DFT results

r²SCAN predicts that Cd3HgS4 (Pm) (remark: doubtful: it includes the strain energy of another functional's geometry) has an excess enthalpy over a mechanical mixture of R3m CdS and R3m HgS of 2.020 meV/atom.

r²SCAN gives the (11-20) surface of Zr2GaC (R-3m) (8.2 Å film) a calculated Eg of 0.00 eV.

PBEsol gives the (100) surface of LiFeCl4 (I-4) (11.1 Å film) an IP of 7.48 eV.

r2SCAN+D3(BJ)+SOC gives MgHfZr6 (P4/mmm) an electronic DOS in a window of about ±0.4 eV centered on the Fermi energy of 1.132 states/eV per atom.

r2SCAN+SOC gives a Hg atom occupying an Al lattice site in MgZnGaAl2 (I4mm) (1 in 10) an electronic DOS in a window of about ±0.4 eV centered on the Fermi energy of 0.221 states/eV per atom.

HSE06+D3(BJ) predicts that P substituting for Sn in 1T-SnSe2 (P-3m1) (1 in 9) (remark: doubtful: a missing or small moment may come from starting with too little spin, or none) has a calculated maximum gap around the Fermi energy of 0.410 eV, a calculated highest occupied to lowest unoccupied eigenvalue gap of 0.000 eV, a total spin moment ms of the cell of 0.000 μ_B and a largest local magnetic moment (spin contribution) of 0.000 μ_B. Experiment gives undoped SnSe2 (P-3m1) a band gap of 1.31 eV (indirect absorption edge at 5-300 K).

HSE06 predicts that the (110) surface of Ru2CoCuAl2 (P4/mmm) (6.1 Å film) (remark: doubtful) has an electron work function of 4.54 eV.

PET-OMAD-S (machine-learned potential) gives SrCa7N4H4 (R3m) a cell volume per atom of 15.9 Å3/atom.

MACE-MPA-0 (machine-learned potential) gives a Cu atom occupying a Cr lattice site in V3Cr2 (I4/mmm) (1 in 10) an energy of substitution of 0.92 eV.

v2-sregTM gives a (100) film of RhPdAs (about 8 Å thick (on the ordered crystal's own axes), with Ir for the outermost Rh) an electronic DOS in a window of about ±0.2 eV centered on the Fermi energy of 0.543 states/eV per atom.

PBEsol gives the (11-20) surface of BaPtZnIn (R3m) (9.0 Å film) (remark: doubtful) an electronic DOS in a window of about ±0.2 eV centered on the Fermi energy of 0.616 states/eV per atom.

TASK predicts that RbLiH2Br2Cl2 (C2) has a directionally averaged hole effective mass (harmonic mean) of 1.890 m_e.

HSE06 gives a Sn atom occupying a Ge lattice site in BaPdSiGe2 (I4mm) (1 in 10) an electronic DOS in a window of about ±0.4 eV centered on the Fermi energy of 0.300 states/eV per atom.

B1WC predicts that P substituting for V in LaVO4 (P21/c) (25% P) has a calculated maximum gap around the Fermi energy of 5.034 eV and a calculated highest occupied to lowest unoccupied eigenvalue gap of 5.034 eV. When undoped LaVO4 (monoclinic monazite, P21/c) is measured, the band gap is 3.5 eV (powder).

PBEsol gives the (010) surface of Pb2CdSeTe2 (Imm2) (6.2 Å film) a surface formation energy of 0.15 J/m2.

MACE-MPA-0 (machine-learned potential) predicts that La3NiBi (R-3m) has a cell volume per atom of 31.1 Å3/atom.